Formula  Space group  Case  Theory  Remark  Result  measured
PtSe2  -  sheet  DFT-PBEsol  -  CBM depth below vacuum 4.35 eV  -
Ga2Al3As5  R3m  on the lattice of In2Al3As5  DFT (LDA)  -  computed bandgap 0.50 eV  -
RuNiCuAl  P4mm, No. 99  [001] axis strained uniaxially by +1%  DFT-PBE  -  DOS within ~0.2 eV of E$_{F}$ 0.971 states/eV per atom; average Fermi velocity 2.632 10⁵ m/s  -
zinc-blende HgTe  -  -  DFT-PBEsol  doubtful  G$_{VRH}$ 13.66 GPa; E$_{Hill}$ 36.97 GPa; elastic tensor component C$_{11}$ 52.16 GPa; elastic tensor component C$_{12}$ 36.98 GPa; elastic tensor component C$_{44}$ 20.24 GPa; ν$_{H}$ 0.353  shear modulus = 14.7 GPa, Young's modulus = 39.4 GPa (290 K, Hill average from single-crystal stiffnesses), C11 = 54.8 GPa (zincblende, 290 K), C12 = 41.5 GPa, C44 = 21.23 GPa (sphalerite, 300 K), Poisson's ratio = 0.344 (isotropic average of measured elastic constants)
CaSe2  I4/mmm  +1% uniaxial strain along [001]  PBEsol+D3  -  ΔE vs. the undeformed cell 0.403 meV atom⁻¹; uniaxial stress (tension positive) 0.538 GPa  -
HfCrC$_{2}$  P4/mmm, No. 123  -  MACE-MPA-0 (machine-learned potential)  not the ground state  G$_{VRH}$ 153.8 GPa; E$_{Hill}$ 372.7 GPa; elastic tensor component C$_{11}$ 404.9 GPa; elastic tensor component C$_{12}$ 159.9 GPa; elastic tensor component C$_{13}$ 78.13 GPa; elastic tensor component C$_{33}$ 497.9 GPa  -
Y$_{4}$Sb$_{2}$Se$_{3}$  P-43m, No. 215  -  r2SCANh  -  computed direct band gap 0.586 eV  -
SrCuOTe  Cmcm, No. 63  -  MACE-MPA-0 (machine-learned potential)  doubtful: it relaxed to a cell whose proportions differ from the given one's by over 8%; without LO-TO splitting  maximum zone-center phonon frequency (no LO-TO splitting) 568 cm-1  -
LuScTa$_{2}$O$_{8}$  P2, No. 3  -2.25% biaxial strain parallel to (001), zero out-of-plane strain  MACE-MPA-0+D3(BJ) (machine-learned potential)  -  ΔE vs. the undeformed cell 14.41 meV atom⁻¹; mean in-plane stress σ$_{∥}$ (positive = tensile) -8.802 GPa  -
Na$_{2}$AlInSi$_{4}$O$_{12}$  C2, No. 5  -  DFT-PBE  -  computed direct band gap 4.337 eV  -
ordered HgBr$_{0.5}$I$_{0.5}$  I4mm, No. 107  (110) biaxial strain, ε = +3%  SevenNet-0 (machine-learned potential)  -  atomic volume 39.7 Å³/atom  -
GeMoCSn  P3m1, No. 156  -  DFT-PBEsol  -  computed bandgap 0.00 eV  -
PbZnSnSe$_{4}$  I-4, No. 82  -  rev-vdW-DF2  doubtful: it includes the strain energy of another functional's geometry  E$_{f}$ -0.36 eV atom⁻¹  -
Pb$_{3}$GeO$_{5}$  I4/mcm, No. 140  -  DFT-PBEsol  -  crystal density 9.470 g/cm³; mean nearest-neighbour (NN) spacing 2.106 angstrom; cell length a 6.899 angstrom; c-axis length 11.41 angstrom; mean distance between the germanium site and the 4 closest atoms 1.767 angstrom  -
Fe$_{3}$O$_{4}$  I4$_{1}$md, No. 109  -  DFT-PBEsol  doubtful  maximum site-projected spin moment 3.490 Bohr magnetons  Fe3O4 (Fd-3m): ordered moment = 4 μB (powder, for Fe, 298 K, A (tetrahedral) site, room temperature uncertain)
Mn$_{3}$Co$_{6}$Ga$_{2}$Ge  P-3m1, No. 164  [11-20] axis strained uniaxially by -1.5%  DFT-PBE  -  computed bandgap 0.00 eV  -